formula	space group	lab value	functional	remark	calculated VBM–CBM gap [eV]
PbSb2O6	No. 162	band gap 3.54 eV (powder, UV-vis diffuse reflectance)	r2SCAN	-	2.54
TiMn2NbO8	No. 65	-	r2SCAN	not the ground state	0.00